DFT results

* RbSnH$_{2}$ (C2): N12-SX volume 29.2 Å³/atom
* BaMgC$_{2}$O$_{6}$ (R-3): BLYP volume 13.2 Å³/atom; vs experimental value: BaMgC2O6 (R32): volume 12.19 Å³/atom (diffraction)
* Nb$_{4}$CN (P-3m1): r2SCAN meta-GGA density of states within about 0.2 eV of the Fermi level 0.402 states/eV per atom, Drude plasma energy (mean over directions) 4.918 eV, Drude plasma energy (in the basal plane) 4.705 eV, Drude plasma energy (along c) 5.319 eV, resistivity times mean free path, ρλ (mean over directions) 11.59 10⁻¹⁶ Ω m², resistivity times mean free path, ρλ (in the basal plane) 12.44 10⁻¹⁶ Ω m²
* RbYIn2F6 (R3), at 6 GPa: DD-RSH-CAM calculated band gap 5.03 eV
* CaPbCdO2Cl2 (Cm): r2SCAN meta-GGA mean electronic relative permittivity 3.901, long-wavelength refractive index (mean over directions) 1.975
* Nb$_{2}$Fe$_{3}$Sn$_{2}$ (R3m), in the unit cell of Nb$_{2}$Ru$_{3}$Sn$_{2}$: r2SCAN meta-GGA mean distance to the nearest neighbour 2.681 Å, mean distance from the Fe site to its first shell of neighbours 2.843 Å
* In$_{2}$SeS$_{5}$ (P1): rVV10 mean electron effective mass 0.39 m_e
* chalcopyrite CdGeAs2 (I-42d), at 2 GPa: r2SCAN meta-GGA volume 24.5 Å³/atom